Q: What does PBEsol give for AlB5N6 [C2]?
A: The volume is 6.6 Å³/atom.

Task: estimate the r2SCAN+rVV10 result for AcCsS2 [R-3m].
Answer: volume 34.6 Å³/atom

Task: estimate the r2SCAN result for ZnCoRhTi [F-43m].
Answer: volume 12.9 Å³/atom

Q: What does PBEsol give for Ba2Ru3O10 [C2/m]?
A: The volume is 13.8 Å³/atom.

Q: What does r2SCAN+D3(BJ) give for Ti3Se3S2Te [Cm]?
A: The volume is 22.0 Å³/atom.

Task: estimate the SevenNet-l3i5 (machine-learned potential) result for Ni6PtCr [Fmmm].
Answer: volume 11.5 Å³/atom

Experiment gives NaH (Fm-3m) a volume of 14.53 Å³/atom (diffraction).
Q: What does CHGNet 0.3.0 (machine-learned potential) give for rock salt sodium hydride?
A: The volume is 14.0 Å³/atom.

Experimentally, CuAu3 (Pm-3m) has a volume of 15.58 Å³/atom (diffraction).
Task: estimate the r2SCAN result for CuAu3 [R-3m].
Answer: volume 16.2 Å³/atom

Q: What does r2SCAN give for Ni3MnTe4 [P-43m] (remark: not the ground state)?
A: The volume is 22.6 Å³/atom.

Q: What does PET-OMat-S (machine-learned potential) give for In3Cd3Pd2 [Amm2]?
A: The volume is 21.4 Å³/atom.

Task: estimate the vdW-DF2 result for Al4GaIn3Sb8 [Pm].
Answer: volume 35.1 Å³/atom

Q: What does HSE03+SOC give for Cu2B2S2TeSe [C2]?
A: The volume is 16.6 Å³/atom.

Task: estimate the PET-OMat-S (machine-learned potential) result for Sc2La2Ge2N [I4/mmm].
Answer: volume 22.3 Å³/atom

When Bi2AgS3Cl (P21/m) is measured, the volume is 23.39 Å³/atom (diffraction).
Q: What does PBEsol give for Bi2AgS3Cl [P2_1/m]?
A: The volume is 22.5 Å³/atom.

Q: What does r2SCAN+rVV10 give for Pb2SBr2 [Cmcm]?
A: The volume is 31.0 Å³/atom.

Q: What does r2SCAN give for Ga2PAs [Pca2_1]?
A: The volume is 19.9 Å³/atom.